Calculations on ErSeF (P4/nmm) with HSE12s yield a maximum local spin moment of 2.796 Bohr magnetons.
Calculations on Al₂In₃As₃Sb₂ (R3m, rhombohedral) ((10-10) biaxial strain, ε = -1.5%) with DFT-r2SCAN yield a lowest optical phonon frequency at Γ (imaginary shown as negative) of 28.10 cm⁻¹.
With DFT-r2SCAN, we obtain for Li₃O (P-31m, trigonal) a volume of 14.7 Å3/atom.
Calculations on ScW2Al4 (I4/mmm) with WC yield a computed bandgap of 0.00 eV.
With DFT-r2SCAN, we obtain for Si₇C (Pmm2, orthorhombic) (under uniaxial strain of -2.4% in the [010] direction) a lowest optical phonon frequency at Γ (imaginary shown as negative) of 134.2 cm⁻¹.
With DFT (LDA), we obtain for Zn₂RhScLa₂ (I4/mmm, tetragonal) a D(E) averaged from about 0.4 eV below to about 0.4 eV above E_F of 0.907 states/eV per atom.
With DFT-HSE06, we obtain for Mg2AlGa3O8 (R-3m) a computed lowest direct band-gap energy E_dir of 5.380 eV and a reciprocal of the direction-averaged inverse hole effective mass of 1.370 m0.
Experiment gives Nb (Im-3m) a volume of 18.56 Å³/atom (diffraction). With DFT-r2SCAN, we obtain for Nb (Fddd, orthorhombic) a volume of 18.4 Å3/atom.
With DFT-PBEsol, we obtain for PdPt3Ag2S6 (C2/m) a B_0 of 75 GPa.
With AM05, we obtain for TiSrF₆ (R-3, rhombohedral) (remark: doubtful) an effective mass of electrons of 5.09 m0.
With DFT-PBEsol, we obtain for Zn₂KRbAs₂ (P-3m1, trigonal) a formation energy per atom of -0.43 eV/atom.
Calculations on AlAu₄Ti (Cmmm, orthorhombic) with optB86b-vdW yield a D(E) averaged from about 0.2 eV below to about 0.2 eV above E_F of 0.307 states/eV per atom.
With DFT-HSE06, we obtain for GaNi₂CaSi (I4mm, tetragonal) a computed bandgap of 0.00 eV.
Calculations on PbHf₃O₈ (Immm, orthorhombic) with DFT-PBEsol yield an ε_s of 26.3.
Calculations on TaRhBa₂O₆ (Fm-3m, cubic) with PET-OMAD-S (machine-learned potential) yield a G_VRH of 97.67 GPa, a Young's modulus E in the Hill approximation of 247.3 GPa, an elastic stiffness coefficient c11 of 345.7 GPa, an elastic stiffness coefficient c12 of 91.42 GPa, an elastic stiffness coefficient c44 of 81.81 GPa and an isotropic Poisson ratio (VRH) of 0.266.
When AlAs (F-43m) is measured, the volume is 22.67 Å³/atom (diffraction). With PBEsol+D4, we obtain for AlAs a volume of 22.5 Å3/atom.
Calculations on GaIn₃PSb₃ (R3m, rhombohedral) with r2SCAN+D4 yield a volume of 30.8 Å3/atom.
Experimentally, TlAgSe2 (P-31m) has a volume of 28.01 Å³/atom (diffraction). Calculations on chalcopyrite TlAgSe₂ with PET-OMAD-S (machine-learned potential) yield a volume of 28.4 Å3/atom.
Calculations on CsRb3Mg4Bi4 (I4mm) with DFT-r2SCAN yield a formation energy per atom of -0.62 eV/atom.
Calculations on Ga4Te2SeS (R3m) with rVV10 yield a B_0 of 30 GPa.
With optPBE-vdW, we obtain for Cd5Sn3Se8 (R-3m) (+3% biaxial strain in the (0001) plane) a D(E) averaged from about 0.4 eV below to about 0.4 eV above E_F of 0.165 states/eV per atom, a total energy per atom referenced to zero strain of 10.77 meV atom⁻¹ and an average in-plane normal stress (+ tensile, − compressive) of 2.283 GPa.
Calculations on AgCuO (Cmcm, orthorhombic) with HSEsol yield a computed bandgap of 1.87 eV.
With HSE06+D3(BJ), we obtain for ZnGa2GeO6 (P-3m1) (remark: doubtful: it includes the strain energy of another functional's geometry) a formation energy per atom of -1.71 eV/atom.
With DFT-HSE06, we obtain for Sc₃O (P6₃22, hexagonal) a D(E) averaged from about 0.2 eV below to about 0.2 eV above E_F of 0.716 states/eV per atom.